DFT results

crystal & space group & case & theory & remark & result & lab value \\
\hline
SrAuCuSi2 & I-4m2, #119 & (100) slab, 4.2 Å film & r2SCAN+SOC & - & mean density of states in a window of roughly ±0.2 eV centred on E_F 0.505 states/eV per atom & - \\
MgGa & Cmcm, #63 & In substitutional on Mg, 1 in 12 & r²SCAN & - & ΔE_sub 0.4 eV & - \\
GdScSi & I4/mmm, #139 & (100) slab, 4.2 Å film & PBEsol+SOC & - & WF 3.1 eV & - \\
BaNiSb & P213, #198 & (001) slab, 3.4 Å film & GGA-PBEsol & - & WF 3.1 eV & - \\
La2Au & Pnma & Cu substituting for Au, 1 in 8 & HISS & - & mean density of states in a window of roughly ±0.4 eV centred on E_F 0.714 states/eV per atom & - \\
VSCl & C2/m, #12 & - & DFT-LDA & doubtful: the cells may be in different spin or electronic states, so their differences needn't come from the stated change & calculated band-gap energy 0.0 eV & - \\
In8P4As3Sb & P3m1, #156 & Ge substitutional on As (site 3 of 3), 1 in 9 & HSE & - & calculated HOMO-LUMO energy gap ΔE_HL 0.000 eV & - \\
La3Pt2CuIn3 & P-62m, #189 & (10-10) slab, 6.7 Å film & GGA-PBEsol & - & WF 2.8 eV & - \\
In2Al & Fddd, #70 & - & PET-MAD-S 1.6 (machine-learned potential) & - & mean atomic volume 23 Å3/atom & - \\
Nb2V2C3 & C2/m, #12 & (001) slab, 14.9 Å film & r²SCAN & - & average distance from each atom to its closest neighbor 2.035 Å; geometric slab thickness excluding atomic radii 13.25 Å; shortest nearest-neighbor distance 1.902 Å & - \\
FeAl5 & Pmma, #51 & - & OFR2 & - & mean density of states in a window of roughly ±0.4 eV centred on E_F 0.360 states/eV per atom & - \\
TiCoCu2 & Fmmm, #69 & - & EAM (force field) & doubtful: it relaxed to a cell whose proportions differ from the given one's by over 8% & mean atomic volume 13 Å3/atom & - \\
SrTaIr2Al & I-4m2, #119 & Si substitutional on Al, 1 in 5 & GGA-PBEsol & - & mean density of states in a window of roughly ±0.4 eV centred on E_F 0.743 states/eV per atom & - \\
RuRhAl12 & Amm2, #38 & neutral Rh-on-Ru antisite defect, 56-atom cell, from the pure elements & GGA-PBEsol & - & defect formation energy -0.1 eV & - \\
CrIr & Pmma, #51 & (100) slab, 12.5 Å film & vdW-DF-cx & - & mean density of states in a window of roughly ±0.2 eV centred on E_F 0.878 states/eV per atom & - \\
ordered Ge0.2Si0.8 & I-4m2, #119 & C substitutional on Ge, 1 in 10 & HSE & - & calculated largest gap near E_F 1.022 eV; calculated HOMO-LUMO energy gap ΔE_HL 1.022 eV & Ge0.2Si0.8 (alloy, amorphous): optical gap = 1.62 eV (film, hydrogenated (a-Si1-xGex:H), glow discharge) \\
CsRbAg2ZrTe4 & P2, #3 & Bi substitutional on Te (site 1 of 2), 1 in 16 & PET-OMat-S (machine-learned potential) & - & ΔE_sub 1.9 eV & - \\
BaSbAs2 & C2/m, #12 & In substitutional on Sb, 1 in 8 & r2SCAN+SOC & - & mean density of states in a window of roughly ±0.4 eV centred on E_F 0.173 states/eV per atom & - \\
AgCu2PSe4 & I-42m, #121 & (100) slab, 5.7 Å film & N12-SX & - & calculated band-gap energy 2.4 eV & - \\
ZrPtZnIn & F-43m, #216 & - & GGA-PBEsol & - & lowest zone-center optical phonon frequency (negative if imaginary) 100.3 cm^-1 & - \\
NiGe & P4/nmm & (001) surface, 4.8 Å film & r²SCAN & doubtful: the k-mesh, or the interpolation on it, may be too coarse & WF 4.7 eV & - \\
YNbN2 & Pnma, #62 & - & GGA-PBEsol & - & E_f -1.6 eV/atom & - \\
YAsTe & P4/nmm, #129 & neutral As-site vacancy, 48-atom cell, from the pure elements & r²SCAN & - & defect formation energy 1.0 eV & - \\
germanium monoselenide (GeSe) & Cm, #8 & neutral Se-site vacancy (4-fold site), 30-atom cell & r²SCAN & - & calculated largest gap near E_F 0.558 eV; calculated HOMO-LUMO energy gap ΔE_HL 0.558 eV & undoped GeSe (Pnma): band gap = 1.0 eV (single crystal, optical absorption) \\
ordered In0.8Ga0.2N & Imm2, #44 & (100) slab, 6.9 Å film & HSEsol & - & calculated smallest valence-to-conduction band gap at the same k-point 1.548 eV & In0.8Ga0.2N (alloy, P63mc): band gap = 0.98 eV (film, 10 K, photoluminescence) \\
chalcopyrite CuGaSe2 & I-42d & (110) surface, 4.0 Å film & HSE & - & E_vac − E_CBM 3.3 eV & CuGaSe2 (I-42d): electron affinity = 4 eV \\
Cd2Zn2S3Se & Fmm2 & As substituting for S (site 2 of 2), 1 in 12 & r²SCAN & - & a 7.878 Å; lattice parameter b 8.101 Å; lattice parameter c 11.67 Å; average bond length at the dopant site (4 nearest neighbors) 2.521 Å; ΔV_atom/V_atom 0.707 % & - \\
ordered Sn0.5Ge0.5Se2 & P-42c, #112 & (101) slab, 10.1 Å film & GGA-PBEsol & - & surface energy σ 0.2 J m⁻² & - \\
Au5Cu & - & slab cut parallel to the (100) plane, about 10 Å thick, with Li for the outermost Au & GGA-PBEsol & doubtful & mean density of states in a window of roughly ±0.2 eV centred on E_F 0.290 states/eV per atom & - \\
Mg5NiZn4 & P4/mmm, #123 & (110) slab, 6.7 Å film & r²SCAN & - & average distance from each atom to its closest neighbor 2.722 Å & - \\
Sc2SbSe & Pnma, #62 & - & PET-OMat-S (machine-learned potential) & - & bulk modulus B_0 70 GPa & - \\
Mn3CoSi4 & R3, #146 & Ni substitutional on Co, 1 in 4 & r²SCAN & - & a 6.397 Å; lattice parameter c 7.792 Å; average bond length at the dopant site (13 nearest neighbors) 2.590 Å; ΔV_atom/V_atom 0.078 % & - \\